Crystal, Symmetry, System, Method, Remark, Result, experiment
LaCoPt, Imma, -, PBEsol, -, density of states within about 0.4 eV of the Fermi level 0.843 states/eV per atom; spin polarisation near the Fermi level -17.23 %; largest spin moment on one atom 0.590 μB, -
Nb2SnSiAs2, P-4m2, 1 + 1 superlattice, HSE06, -, density of states within about 0.4 eV of the Fermi level 0.210 states/eV per atom, -
Ce2Se2BrCl, P-4m2, 1 + 1 superlattice, r2SCAN, -, formation energy -2.21 eV per atom, -
monoclinic Cs2HfF4Br2, "C2/m, No. 12", -, r2SCAN, -, formation energy -3.17 eV per atom, -
monoclinic Ti-Ta-Re-Mo compound TiTaRe2Mo2, "Pm, No. 6", 2/2 superlattice, TM, -, density of states within about 0.4 eV of the Fermi level 1.050 states/eV per atom, -
Nb2Ta2AlGa, P-3m1, 2 + 2 superlattice, r2SCAN+rVV10, -, density of states within about 0.4 eV of the Fermi level 0.672 states/eV per atom, -
rhombohedral SbInO3, "R3c, No. 161", -, OFR2, -, calculated band gap 3.17 eV, -
HfTiNb4, Amm2, 1 + 1 superlattice, PET-OMat-S (machine-learned potential), -, bulk modulus 130 GPa, -
MgFePt2, Pmmm, -, PBEsol, -, density of states within about 0.4 eV of the Fermi level 0.636 states/eV per atom; spin polarisation near the Fermi level -56.59 %; largest spin moment on one atom 3.063 μB; orbital moment of the most magnetic element 0.045 μB, -
scheelite-type CaMoO4, I41/a, -, PBEsol, -, volume 12.7 Å³ per atom, "volume 12.99 Å³/atom (298 K, diffraction)"
BaCu2O2, I41/amd, -, MACE-MPA-0 (machine-learned potential), -, formation energy -1.43 eV per atom, -
CeAgOS, P4/nmm, -, PBEsol, -, largest spin moment on one atom 0.824 μB, -
rhombohedral CdCN2 (cadmium carbodiimide), "R-3m, No. 166", -, PBEsol, doubtful, hole mass (harmonic mean over directions) 0.804 m_e, -
rhombohedral lithium samarium telluride (LiSmTe2), "R-3m, No. 166", -, PBEsol, -, formation energy -1.19 eV per atom, -
SrS3, Aea2, -, LDA, doubtful: it includes the strain energy of another functional's geometry, formation energy -1.17 eV per atom, -
cubic lanthanum aluminum oxide, -, -, PBEsol, -, volume 10.7 Å³ per atom, volume 11.08 Å³/atom (diffraction)
cubic vanadium monocarbide, -, -, MS2, -, volume 8.9 Å³ per atom, volume 9.14 Å³/atom (diffraction)
orthorhombic LaSc3As2P2, "Cmm2, No. 35", 2/2 superlattice, r2SCAN, -, volume 22.0 Å³ per atom, -
hexagonal silver platinum boride (AgPtB), "P-6m2, No. 187", 2/2 superlattice, r2SCAN, -, density 13.01 g/cm³; mean distance to the nearest neighbour 2.239 Å; lattice constant a 2.982 Å; lattice constant c 10.40 Å; mean distance from Pt to its 3 nearest neighbours 2.191 Å; mean distance from Ag to its 3 nearest neighbours 2.287 Å, -
triclinic Cu2InAlS2TeSe, "P1, No. 1", 1/1 superlattice, AM05, -, calculated band gap 0.72 eV, -
rhombohedral W-Pd-Cd-Au compound W2Pd4CdAu, "R-3m, No. 166", 1/1 superlattice, PET-OMAD-S (machine-learned potential), -, bulk modulus 191 GPa, -
hexagonal CaZnOS (calcium zinc oxysulfide), "P63mc, No. 186", -, PBEsol, -, formation energy -1.91 eV per atom, -
triclinic ZnSnGePAs, "P1, No. 1", -, PBEsol, -, volume 21.5 Å³ per atom, -
monoclinic barium strontium cobalt germanide (BaSrCoGe), "Pm, No. 6", 2/2 superlattice, PBEsol, -, volume 31.5 Å³ per atom, -
tetragonal cadmium mercury selenide (CdHgSe2), "P-4m2, No. 115", 1/1 superlattice, vdW-DF3-opt2, -, bulk modulus 48 GPa, -
tetragonal silver copper bromide (AgCu2Br4), "P-42m, No. 111", -, WC, doubtful: it includes the strain energy of another functional's geometry, formation energy -0.40 eV per atom, -
SrGeO3, Pm-3m, -, RPA@r2SCAN, -, formation energy -2.49 eV per atom, -
orthorhombic Fe-Co-Al-Ga compound Fe2CoAl2Ga2, "Fmmm, No. 69", 1/1 superlattice, PBEsol, -, calculated band gap 0.00 eV, -
NbWGa, I4mm, -, PBEsol+SOC, -, calculated band gap 0.00 eV, -
trigonal WMoAsPBr2, "P3m1, No. 156", 1/1 superlattice, r2SCAN+D3(BJ), -, calculated band gap 0.30 eV, -
rhombohedral Cu2CrSbTe4, "R-3m, No. 166", 2/2 superlattice, HSE06, -, largest spin moment on one atom 3.376 μB, -
orthorhombic palladium gold selenide (PdAu2Se), "Cmcm, No. 63", -, TPSS, doubtful: it includes the strain energy of another functional's geometry, formation energy 0.05 eV per atom, -